Q: What does PBE0@PBE give for W at the Nb position (W$_{Nb}$) in YNbO$_{4}$ (yttrium niobate) (P2/c, No. 13) (substitution level 1/4)?
A: The calculated largest gap near E$_{F}$ is 3.415 eV, the calculated energy gap between occupied and unoccupied states is 2.084 eV, the total spin magnetic moment of the cell is 1 μB and the maximum site-projected spin moment is 0.635 μB.
Measurements on undoped YNbO4 (C2/c) find an optical gap of 4.4 eV (luminescence excitation spectrum).

Task: estimate the revTPSS result for the neutral S vacancy (V$_{S}$) in a sheet of MoS$_{2}$ (molybdenum disulphide) (biaxial strain ε$_{∥}$ = +1.2%, cell size 36 atoms).
Answer: calculated largest gap near E$_{F}$ 1.071 eV and calculated energy gap between occupied and unoccupied states 1.071 eV

Task: estimate the r2SCAN result for a substitutional Al atom (Al$_{Si}$) in Si (silicon) (substitution level 1/32).
Answer: calculated largest gap near E$_{F}$ 0.694 eV and calculated energy gap between occupied and unoccupied states 0.000 eV
When undoped Si (diamond structure, Fd-3m) is measured, the band gap is 1.1 eV (0 K).

Task: estimate the LDA result for Li$_{4}$H$_{3}$ZnN$_{3}$ (Imm2, No. 44).
Answer: calculated largest gap near E$_{F}$ 1.951 eV and calculated energy gap between occupied and unoccupied states 1.951 eV

Q: What does GFN1-xTB (tight binding) give for a neutral Sn antisite on the Si site (Sn$_{Si}$) in SnSi$_{3}$C$_{4}$ (P-43m, No. 215) (64 atoms per supercell)?
A: The calculated largest gap near E$_{F}$ is 2.046 eV and the calculated energy gap between occupied and unoccupied states is 2.046 eV.

Task: estimate the r2SCAN result for a neutral O vacancy (next to 3 Al and 1 Zn) in CdZnAl4O8 (F-43m) (28-atom cell).
Answer: calculated largest gap near E$_{F}$ 2.504 eV and calculated energy gap between occupied and unoccupied states 2.504 eV

Task: estimate the PBE+D3 result for TeSe$_{5}$ (P1, No. 1) (remark: doubtful: the k-points may have missed a band edge, or a crossing of bands).
Answer: calculated largest gap near E$_{F}$ 0.792 eV and calculated energy gap between occupied and unoccupied states 0.792 eV

Task: estimate the PBEsol result for Na2Mg2SbAs (Pmma).
Answer: calculated largest gap near E$_{F}$ 1.015 eV and calculated energy gap between occupied and unoccupied states 1.015 eV

Task: estimate the HSE06 result for N at the O position (N$_{O}$) (4-fold site) in AlRhO$_{3}$ (P6$_{3}$/mmc, No. 194) (16.7% N-doped).
Answer: calculated largest gap near E$_{F}$ 2.174 eV, calculated energy gap between occupied and unoccupied states 0.719 eV, total spin magnetic moment of the cell 1 μB and maximum site-projected spin moment 0.536 μB

Task: estimate the PBE result for Li3CaMnN3 (R-3).
Answer: calculated largest gap near E$_{F}$ 0.969 eV and calculated energy gap between occupied and unoccupied states 0.944 eV
When it is measured, the band gap is 1.19 eV (powder, diffuse reflectance).

Q: What does PBEsol give for a two-dimensional structure of Ga$_{6}$Se$_{3}$Te$_{2}$S?
A: The calculated largest gap near E$_{F}$ is 1.952 eV and the calculated energy gap between occupied and unoccupied states is 1.952 eV.

Q: What does HSE06 give for a neutral Hf antisite on the Ti site (Hf$_{Ti}$) in TiZrHf$_{2}$O$_{8}$ (I-4, No. 82) (48 atoms per supercell)?
A: The calculated largest gap near E$_{F}$ is 5.146 eV and the calculated energy gap between occupied and unoccupied states is 5.146 eV.